With LAK, we obtain for tetragonal lanthanum copper oxyselenide (P4/nmm) a formation enthalpy of -2.20 eV atom⁻¹.
Calculations on ZrAu2 (I4/mmm) with RPBE yield a Zr spin magnetic moment m_s of 0.16 μB.
With HSE, we obtain for B4C (Cm) (remark: of the electrons alone, at long wavelengths) a refractive index n of 2.55 and a birefringence of 0.0347. In the lab, B4C (trigonal, R-3m) shows a refractive index of 3.231 (at 589 nm).
With HSEsol, we obtain for orthorhombic Bi1 Cu3 S3 (P212121) a lattice parameter along the a axis of 6.620 Å, a lattice constant b of 7.675 Å and a unit-cell edge length c of 10.345 Å. When it is measured, a = 6.706 Å (300 K, powder XRD, on the paper's own axes).
Calculations on antifluorite dilithium oxide with PBE0 yield an elastic stiffness c33 of 220 GPa, an elastic stiffness c44 of 62.5 GPa and an elastic stiffness c66 of 62.5 GPa. In experiments on it, the C44 is 59 GPa (300 K, inelastic neutron scattering).
With LC-ωPBE, we obtain for wurtzite-stannite Cu2CdSiS4 (on the r2SCAN structure) a calculated band gap of 7.26 eV. In experiments on Cu2CdSiS4 (Pmn21), the band gap is 2.45 eV (wurtz-stannite, 300 K, indirect).
With rev-vdW-DF2, we obtain for orthorhombic Br1 Cu1 Se3 (Pmna) a lattice parameter along the a axis of 14.440 Å, a lattice constant b of 4.511 Å and a unit-cell edge length c of 7.672 Å. When Br1 Cu1 Se3 (Pmna) is measured, a = 14.363, b = 4.488, c = 7.696 Å (diffraction, on the paper's own axes).
With RPBE, we obtain for UAl3 (Pm-3m) a lattice parameter along the a axis of 4.303 Å. Experiment gives UAl3 (Pm-3m) a = 4.287 Å (cubic).
Calculations on FeB-type TiSi (Pnma) with HSE yield a formation enthalpy of -0.81 eV atom⁻¹. Experiment gives it a formation enthalpy of -39.2 kcal/mol (orthorhombic).
Calculations on orthorhombic perovskite silver metaniobate (Pbcm) with r2SCAN+D3 yield a formation enthalpy of -2.08 eV atom⁻¹.
With MS2, we obtain for B2 ScIr (Pm-3m) a net magnetization of 0.00 μ_B/atom.
Calculations on rock-salt sodium bromide (on the r2SCAN+rVV10 structure) with B3LYP yield a calculated minimum direct band gap of 5.84 eV. Experiment gives it an optical gap of 6.7 eV (lowest absorption peak).